Na4SiO4 (P-1): calculated and measured properties

Formation energy. Calculations give -2.141 eV/atom with HSE06 hybrid DFT, -2.286 eV/atom with r2SCANh, -2.071 eV/atom with DFT (PBE), -2.308 eV/atom with r2SCAN+rVV10, -2.278 eV/atom with r2SCAN meta-GGA, -2.111 eV/atom with SevenNet-0 (machine-learned potential) and -2.092 eV/atom with DFT (PBEsol). Experiment gives -2100 kJ/mol, or -2.42 eV/atom (formation enthalpy, 298 K, Kubaschewski's thermochemical tables).

Volume. Calculations give 12.87 Å³/atom with DFT (PBEsol), 13.2 Å³/atom with PET-OMat-S (machine-learned potential), 13.24 Å³/atom with SevenNet-0 (machine-learned potential), 12.53 Å³/atom with r2SCANh, 12.62 Å³/atom with r2SCAN meta-GGA, 12.79 Å³/atom with the RPA on the volume (on PBEsol's orbitals), 12.47 Å³/atom with r2SCAN+rVV10, 12.76 Å³/atom with HSE06 hybrid DFT and 13.21 Å³/atom with DFT (PBE). Measurements give 12.71 Å³/atom (diffraction).

Density. Calculations give 2.71 g/cm³ with r2SCANh, 2.639 g/cm³ with DFT (PBEsol), 2.69 g/cm³ with r2SCAN meta-GGA, 2.72 g/cm³ with r2SCAN+rVV10, 2.552 g/cm³ with DFT (PBE) and 2.66 g/cm³ with HSE06 hybrid DFT. In the lab it is 2.5 g/cm³ and 2.65 g/cm³.